Simulation summary

r²SCAN+rVV10 gives Pt2BiSb (space group P-6m2) an atomic volume of 21.7 Å³ per atom.
As measured, In0.5Ga0.5N (alloy, wurtzite, P63mc) has a band gap of 1.75 eV (film, 295 K, optical absorption). HSE06 gives InGaN2 (space group P3m1) a theoretical E_gap of 0.79 eV.